Computed values

Ga4 S1 Se1 Te2 [P3m1, #156] (under uniaxial strain of -0.8% in the [11-20] direction) was studied in MACE-MPA-0+D3(BJ) (machine-learned potential), where its volume equals 26.3 Å³/atom.
Within PBEsol, silica [I4_1/amd, #141] ((100) plane strained biaxially by +3%) is found to have a volume of 9.0 Å³/atom. Experiment gives unstrained SiO2 (P3221) a volume of 12.58 Å³/atom (298 K, diffraction).